First-principles data

## one-dimensional long-period superstructure PdCu3 (P4/mmm, No. 123)
DFT-PBEsol results
mean atomic volume: 12 Å^3/atom
measured: PdCu3 (P4mm): volume = 12.61 Å³/atom (diffraction)

## K2TiWO6 (P4/mmm, No. 123)
SevenNet-0 (machine-learned potential) results
mean atomic volume: 13 Å^3/atom

## In2GaAlAs4 (Pmm2, No. 25)
DFT-PBEsol results
lowest optical-branch frequency at the BZ center (negative for an imaginary mode): 53.01 cm-1

## ScInN2 (P4/mmm, No. 123), -0.5% uniaxial strain parallel to [110]
DFT-r2SCAN results
strain energy per atom: 0.299 meV per atom
uniaxial tensile stress (negative in compression): -1.380 GPa

## KBiRu2O6 (Imm2, No. 44), -1.5% uniaxial strain parallel to [001]
DFT-r2SCAN results
net magnetic moment μ: 0.4 μB per atom

## argutite (GeO2), initial structure: rutile
DFT-PBE results
average high-frequency dielectric constant: 4.360
static refractive index n(0) averaged over directions: 2.088
measured: electronic permittivity = 4.1 (in the basal plane), refractive index = 2.016 (crystalline, 6-coordinated Ge, at 589 nm, mean over crystal directions if anisotropic)

## half-Heusler ZrCoBi
r²SCANh results
computed E_g (direct): 2.509 eV

## 24R-SiC (R3m)
DFT (LDA) results
directionally averaged hole effective mass (harmonic mean): 0.634 m₀
measured: SiC (phase not stated): hole mass = 1 m_e (mean value)

## GeSi2 (P3m1), -3% uniaxial strain along [0001]
GW (G0W0@PBE) results
computed VBM–CBM gap: 0.6 eV

## FePtNi2 (Pmm2), +1.5% uniaxial strain along [100]
DFT-PBE results
density of states N(E) averaged over approximately E_F ± 0.4 eV: 0.898 states/eV per atom
spin polarization near E_F: -53.74 %
largest local spin magnetic moment μ_spin: 3.021 μB

## Si5Ge11 (P3m1, No. 156)
PET-OMat-S (machine-learned potential) results
mean atomic volume: 23 Å^3/atom

## L12 Pt3Ni (Pm-3m), +1% biaxial strain in the (001) plane, other dimensions held
MEAM (force field) results
strain energy per atom: 4.812 meV per atom
half-trace of the in-plane stress tensor (compression negative): 5.308 GPa

## Hf2TiN3 (C2/m), Immm order
WC results
density of states N(E) averaged over approximately E_F ± 0.4 eV: 0.374 states/eV per atom

## KInF4 (I-4m2)
GW (G0W0@PBE) results
computed E_g (direct): 7.562 eV

## LaYO3 (R3c)
MACE-MPA-0 (machine-learned potential) results
mean atomic volume: 16 Å^3/atom

## LiCuAl2 (Fm-3m, No. 225)
DFT-r2SCAN results
mean atomic volume: 13 Å^3/atom